DFT results

crystal & space group & case & method & remark & result & experimental value \\
\hline
In2NCl & P3m1 & - & rVV10 & - & crystal density 4.782 g/cm3; mean nearest-neighbour distance 2.483 Å; unit cell dimension a 3.633 Å; lattice parameter c 33.91 Å; average nearest-neighbor distance at the 3-coordinate In site 2.483 Å & - \\
InI & - & atomically thin sheet & DFT (LDA) & - & electron affinity (EA) 2.8 eV & - \\
Si₃Ge₂Sn & P3m1 & -0.5% equibiaxial strain in (0001) & WC & - & average volume per atom 23 Å³ per atom & - \\
Ti₂Si₃C₅ & P3m1 & +0.8% strain applied along the [1-100] axis & DFT (LDA) & - & electron effective mass m* 0.83 m0 & - \\
ordered Sn₀.₂₅Si₀.₇₅O₂ & C2/m & -1% equibiaxial strain in (010) & rigid-ion Morse (force field) & - & strain energy per atom 2.759 meV per atom; average of the two in-plane principal stresses (tension taken as positive) -4.888 GPa & - \\
LiFeAs & P4/nmm & +0.5% strain applied along the [001] axis & DFT-PBEsol & - & average volume per atom 14 Å³ per atom & unstrained LiFeAs (P4/nmm): volume 14.94 Å³/atom (100 K, diffraction) \\
Cd6S3Se2Te & Cm & - & DFT (LDA) & doubtful: the gap is so narrow that the bands may be inverted & hole effective mass (harmonic mean over directions) 0.151 m0 & - \\
ordered CuCl₀.₈Br₀.₂ & I4/mmm & - & PBE+D3(BJ) & - & hole effective mass (harmonic mean over directions) 0.669 m0 & - \\
rock salt CeO & - & -0.5% equibiaxial strain in (111) & SevenNet-0 (machine-learned potential) & - & strain energy per atom 0.476 meV per atom; average of the two in-plane principal stresses (tension taken as positive) -0.983 GPa & - \\
ordered Ge₀.₂Si₀.₈C & I-4 & - & PET-MAD-S 1.6 (machine-learned potential) & - & heat of formation -0.2 eV atom⁻¹ & - \\
SnGeTe2 & Cm & -0.5% biaxial strain in the (100) plane & DFT (LDA) & doubtful & minimum distance from Te to its nearest neighbors 2.826 Å; longest center-to-vertex distance in the Te coordination polyhedron 3.228 Å & - \\
Ti₄TaGa₄Al & C2/m & +1% strain applied along the [001] axis & SevenNet-l3i5 (machine-learned potential) & - & strain energy per atom 0.336 meV per atom; axial stress under uniaxial loading (tensile positive) 0.648 GPa & - \\
CdInAlO₄ & R3m & - & DFT-PBE & - & electron effective mass m* 0.21 m0 & - \\
MgTe₃ & P-42₁m & - & DFT-r2SCAN & - & hole effective mass (harmonic mean over directions) 0.449 m0 & - \\
cubic SiP₂ & - & - & PBE+D3(BJ) & - & heat of formation -0.2 eV atom⁻¹ & - \\
GaN & Fmm2 & - & PBE0@PBE & - & calculated E_g 2.6 eV & GaN (hexagonal): band gap 3.4 eV (298 K, direct, approximate) \\
BaAgBi & P6₃/mmc & at 0.5 gigapascals & DFT-PBEsol & - & average volume per atom 32 Å³ per atom & BaAgBi (P63/mmc) at ambient pressure: volume 32.17 Å³/atom (293 K, diffraction) \\
elpasolite Rb₂KCrF₆ & - & cell parameters taken from Rb₂AgCrF₆ & SevenNet-l3i5 (machine-learned potential) & - & incompressibility 49 GPa & - \\
ordered Cd₀.₆Hg₀.₄S₀.₆Se₀.₄ & R3m & -1% equibiaxial strain in (0001) & DFT-PBE & - & unit cell dimension a 4.242 Å; lattice parameter c 52.93 Å; crystal density 5.994 g/cm3; mean nearest-neighbour distance 2.591 Å; minimum distance from S to its nearest neighbors 2.560 Å; longest center-to-vertex distance in the S coordination polyhedron 2.597 Å & - \\
Cs2LiAlI6 & P4/mmm & - & PET-OMAD-S (machine-learned potential) & - & average volume per atom 38 Å³ per atom & - \\
InBP₂ & P-4m2 & - & SevenNet-0 (machine-learned potential) & - & isotropic shear modulus μ (Hill approximation) 15.09 GPa; Young's modulus E in the Hill approximation 42.50 GPa; c11 110.2 GPa; c12 34.79 GPa; c13 86.34 GPa; c33 145.2 GPa & - \\
Sn2GeSi5 & R3m & - & PET-OMat-S (machine-learned potential) & - & incompressibility 64 GPa & - \\
PbBi₄Te₇ & P-3m1 & - & rev-vdW-DF2 & - & average volume per atom 35 Å³ per atom & - \\
Hf₄Mo₂BN & P-3m1 & - & DFT-PBE & - & DOS within ~0.2 eV of E_F 0.930 states/eV per atom & - \\